Calculated properties

Ba4Si3O10 (space group I4/mmm) by r²SCAN -> volume 12 Å³/atom
In2S2Se (space group I41md, tetragonal) by LDA -> volume 29 Å³/atom
TiCu2Al (space group Fm-3m), +2% biaxial strain in the (110) plane by LDA -> volume 13 Å³/atom [measured: unstrained TiCu2Al (Fm-3m): volume = 13.66 Å³/atom (diffraction)]
GeV7 (space group Pm-3, cubic) by OFR2 -> volume 13 Å³/atom
Co3Fe2Ni (space group P4mm, tetragonal) by GGA-PBEsol -> volume 11 Å³/atom
Cd2Cs2SnTe4 (space group C2/m, monoclinic) by GGA-PBEsol -> volume 37 Å³/atom
Hf2TiTaN (space group P4/mmm) by r²SCAN -> volume 16 Å³/atom
Ag4CaP2 (space group R-3m, rhombohedral) by r²SCAN+D3(BJ) -> volume 18 Å³/atom
Br2IIn2Rb (space group I4/mmm, tetragonal) by GGA-PBEsol -> volume 39 Å³/atom
SiSn (space group Fmmm, orthorhombic), +1.6% biaxial strain in the (010) plane by r²SCAN -> volume 29 Å³/atom
K2PtS2 (space group Cmc21, orthorhombic), at 4 GPa by AM05 -> volume 23 Å³/atom [measured: K2PtS2 (Immm) at ambient pressure: volume = 23.82 Å³/atom (diffraction)]
Ni2GaSb (space group P-6m2) by TM -> volume 15 Å³/atom
PtCu3 (space group Pm-3m), +1% uniaxial strain along [110] by GGA-PBEsol -> volume 12 Å³/atom
NbPdWZr (space group Immm, orthorhombic), +1% uniaxial strain along [010] by GGA-PBEsol -> volume 17 Å³/atom
In2SSe5 (space group P1, triclinic), -1% uniaxial strain along [001] by r²SCAN+D3(BJ) -> volume 28 Å³/atom
HgMg3Se4 (space group P-43m, cubic) by GGA-PBEsol -> volume 27 Å³/atom
CdMg2S4Zn (space group P3m1, trigonal) by GGA-PBEsol -> volume 22 Å³/atom
B3PAsSb (space group Imm2), at 3 GPa by vdW-DF -> volume 15 Å³/atom
CdZrIrNi (space group F-43m) by GGA-PBEsol -> volume 16 Å³/atom
NbVSe5 (space group Pnma) by HSE06 -> volume 33 Å³/atom
CuGa2La3 (space group P4/mmm, tetragonal) by SOGGA -> volume 24 Å³/atom
Nb4V2CN (space group P-3m1) by GGA-PBEsol -> volume 14 Å³/atom
AuO2Rh (space group P63/mmc, hexagonal) by GGA-PBEsol -> volume 12 Å³/atom
Co4Ge (space group I4/m, tetragonal) by r²SCAN -> volume 11 Å³/atom